Computed values

1. InLa2Sn in P4/mmm, tetragonal: r²SCAN volume per atom 30.6 Å3/atom
2. Br2FTl3 in Immm, orthorhombic: GGA-PBEsol volume per atom 29.8 Å3/atom
3. SrSc2O4 in Ama2, +1% biaxial strain in the (010) plane: rigid-ion Morse (force field) volume per atom 18.5 Å3/atom
4. BiHgOTe in Cmme, orthorhombic, at 1.5 gigapascals: MACE-MPA-0 (machine-learned potential) volume per atom 23.4 Å3/atom
5. CuGe2PdSr in I-4m2, tetragonal, at 4 gigapascals: PET-OMAD-S (machine-learned potential) volume per atom 17.9 Å3/atom
6. hexagonal LiO in P63/mmc, -0.5% uniaxial strain along [11-20]: r²SCAN volume per atom 7.9 Å3/atom; vs expt.: unstrained LiO (P63/mmc): volume = 8.37 Å³/atom (diffraction)
7. CrGe4V3Zr4 in C2/m, monoclinic, at 10 gigapascals: HSE volume per atom 15.6 Å3/atom
8. AlNPTl in Pmc2_1, orthorhombic: SCAN+rVV10 volume per atom 17.9 Å3/atom